Simulation summary

rhombohedral MgLa2SnO6 in R-3, #148, [0001] axis strained uniaxially by +0.8%; HISS (remark: without LO-TO splitting); maximum zone-center phonon frequency (no LO-TO splitting) 720 cm⁻¹; vs experimental value: unstrained MgLa2SnO6 (P21/c): highest zone-centre phonon = 668.6 cm⁻¹ (powder, Raman)
orthorhombic ordered Zn0.75Cd0.25Te in Amm2, #38; GGA-PBEsol (remark: without LO-TO splitting); maximum zone-center phonon frequency (no LO-TO splitting) 189 cm⁻¹
monoclinic Cu2CaSnSSe3 in Cm, #8; r²SCAN (remark: without LO-TO splitting); maximum zone-center phonon frequency (no LO-TO splitting) 329 cm⁻¹
SiSnO4 in Cmmm; r²SCAN (remark: without LO-TO splitting); maximum zone-center phonon frequency (no LO-TO splitting) 858 cm⁻¹
tetragonal NaSr2SbO in P4/mmm, #123; vdW-DF-C09 (remark: without LO-TO splitting); maximum zone-center phonon frequency (no LO-TO splitting) 326 cm⁻¹
cubic CsRb2As in Fm-3m, #225; GGA-PBEsol (remark: without LO-TO splitting); maximum zone-center phonon frequency (no LO-TO splitting) 86 cm⁻¹
orthorhombic In3Al2P2As3 in Imm2, #44, +1.5% [100]/[001] shear strain; r²SCAN (remark: without LO-TO splitting); maximum zone-center phonon frequency (no LO-TO splitting) 398 cm⁻¹
trigonal K4SeSO6 in P3m1, #156; GGA-PBEsol (remark: without LO-TO splitting); maximum zone-center phonon frequency (no LO-TO splitting) 941 cm⁻¹
tetragonal BaHfPb2O6 in P4mm, #99; SevenNet-l3i5 (machine-learned potential) (remark: doubtful: it relaxed to a cell whose proportions differ from the given one's by over 8%; without LO-TO splitting); maximum zone-center phonon frequency (no LO-TO splitting) 663 cm⁻¹
delafossite RhPdO2, uniaxially strained by -3% along [11-20], zero transverse strain; GGA-PBEsol (remark: without LO-TO splitting); maximum zone-center phonon frequency (no LO-TO splitting) 695 cm⁻¹; vs experimental value: unstrained RhPdO2 (delafossite, R-3m): highest zone-centre phonon = 664 cm⁻¹ (A1g, highest of Raman-active modes only, Raman scattering)
monoclinic As2Se3, [001] axis strained uniaxially by -3%; r2SCAN+D3(BJ) (remark: without LO-TO splitting); maximum zone-center phonon frequency (no LO-TO splitting) 286 cm⁻¹
Y2C electride in R-3m, +1.6% biaxial strain in the (0001) plane, other dimensions held; BEEF-vdW (remark: without LO-TO splitting); maximum zone-center phonon frequency (no LO-TO splitting) 359 cm⁻¹
NbNO in I41md; GGA-PBEsol (remark: without LO-TO splitting); maximum zone-center phonon frequency (no LO-TO splitting) 767 cm⁻¹
NbNiIrPt in Pmmm; HISS (remark: without LO-TO splitting); maximum zone-center phonon frequency (no LO-TO splitting) 210 cm⁻¹
tetragonal YZr2N3 in I4/mmm, #139; PET-MAD-S 1.6 (machine-learned potential) (remark: without LO-TO splitting); maximum zone-center phonon frequency (no LO-TO splitting) 507 cm⁻¹
monoclinic ordered Ga0.5Al0.5As in P21/m, #11; GGA-PBEsol (remark: without LO-TO splitting); maximum zone-center phonon frequency (no LO-TO splitting) 355 cm⁻¹